When ordered Rb2S0.5Se0.5 (P4/mmm) (+0.5% biaxial strain in the (001) plane) is calculated with LDA, the computed Eg is 1.60 eV.

When Hf3GeO8 (C2/m) (on the lattice of Ti3GeO8) is calculated with LDA (remark: doubtful: the cells may differ in a second way, such as a distortion that only some of them made, so their differences needn't come from the stated change), the computed Eg is 3.05 eV.

When CdZnSe2 (P-4m2) (+2% biaxial strain in the (001) plane) is calculated with rMGGAC (remark: doubtful: the pseudopotential, basis or grid may have caused an error), the computed Eg is 2.13 eV. Experimentally, unstrained CdZnSe2 (alloy, F-43m) has a band gap of 2.1 eV (experimental value quoted from Adachi's 2009 compilation).

When MgZn5O6 (P-3m1) is calculated with HSE, the computed Eg is 3.13 eV.